Task: estimate the DFT-PBE result for ordered Ga0.5Al0.5P0.5Sb0.5 (No. 160).
Answer: calculated Eg (direct) 0.293 eV

Q: What does DFT-PBEsol give for the NaInSe2 (11-20) surface (No. 166) (4.0 Å thick film)?
A: The calculated Eg (direct) is 2.252 eV.

Task: estimate the HSE06@PBE result for the rutile-type MgH2 (001) surface (12.0 Å thick film).
Answer: calculated Eg (direct) 5.098 eV

Task: estimate the PBE0@PBE result for the BaCd2P2 (10-11) surface (No. 164) (6.9 Å thick film).
Answer: calculated Eg (direct) 2.329 eV
When bulk BaCd2P2 (P-3m1) is measured, the band gap is 1.46 eV (powder, photoluminescence).

Task: estimate the HSE06@PBE result for the pyrite-type CdS2 (001) surface (12.6 Å thick film).
Answer: calculated Eg (direct) 2.502 eV

Q: What does HSEsol give for the InAl2P3 (11-20) surface (No. 156) (6.0 Å thick film)?
A: The calculated Eg (direct) is 1.307 eV.

Q: What does DFT-PBE give for ordered Al0.5Ga0.5N (No. 156)?
A: The calculated Eg (direct) is 2.587 eV.

Q: What does HSE06@PBE give for the 2H-AlP (10-10) surface (13.4 Å thick film)?
A: The calculated Eg (direct) is 2.729 eV.
As measured, bulk AlP (zincblende, F-43m) has a smallest direct gap of 3.63 eV (4 K, optical).

Q: What does DFT-PBE give for ordered Mg0.2Hg0.6Zn0.2Te (No. 44) (remark: doubtful: the gap is so narrow that the bands may be crossed or inverted)?
A: The calculated Eg (direct) is 0.135 eV.

Q: What does WC give for the alpha-CuInSe2 (110) surface (4.1 Å thick film)?
A: The calculated Eg (direct) is 1.360 eV.
In the lab, bulk CuInSe2 (I-42d) shows a band gap of 1.04 eV (298 K).

Q: What does DFT-HSE06 give for Sr2HfSnO6 (I4/m)?
A: The calculated Eg (direct) is 6.340 eV.

Task: estimate the DFT-PBEsol result for the zinc-blende CuCl (110) surface (No. 216) (5.6 Å thick film).
Answer: calculated Eg (direct) 1.674 eV
In experiments on bulk CuCl (F-43m), the band gap is 3.4 eV.